- K2Cd(CN)4 [Fd-3m]: revTPSS incompressibility 14 GPa
- rock-salt LiF: PET-MAD, Reuss's bound at 300 K, on a structure that the potential relaxed and DFT didn't incompressibility 60 GPa; vs lab value: bulk modulus = 67.1 GPa (rocksalt, 293 K)
- rock-salt RbF [Fm-3m]: PET-OMat, Reuss's bound at 300 K, on a structure that the potential relaxed and DFT didn't incompressibility 21 GPa; vs lab value: bulk modulus = 26.65 GPa (rock salt, 295 K, isothermal, from single-crystal constants, ultrasonic pulse)
- smithsonite (ZnCO3): r2SCAN, Reuss's bound at 300 K incompressibility 122 GPa; vs lab value: bulk modulus = 124 GPa (compression equation of state)
- α-BeH2 [Ibam]: SCAN incompressibility 27 GPa
- AlTa2C MAX phase [P63/mmc]: r2SCAN0 incompressibility 219 GPa; vs lab value: bulk modulus = 251 GPa (MAX phase)
- orthorhombic Cr3C2: BLYP incompressibility 284 GPa; vs lab value: bulk modulus = 319 GPa (polycrystal, ultrasonic interferometry)
- orthorhombic Mg10Si3O18H4 [Pnn2]: r2SCAN, Reuss's bound at 300 K incompressibility 144 GPa; vs lab value: Mg10Si3O18H4 (superhydrous phase B, Pnnm): bulk modulus = 142.6 GPa (quartz pressure standard, diamond anvil cell)
- hexagonal Re2C [P63/mmc]: revTPSS incompressibility 432 GPa; vs lab value: bulk modulus = 375 GPa (single crystal, single-crystal XRD under compression)
- half-Heusler BiPdEr: MS2 incompressibility 94 GPa
- Fe7C3 [Pnma]: revPBE incompressibility 227 GPa; vs lab value: Fe7C3 (hexagonal, ferromagnetic, P63mc): bulk modulus = 186 GPa (300 K, powder XRD in diamond-anvil cell)
- LaNiO2 [P4/mmm]: r2SCAN+D4 incompressibility 162 GPa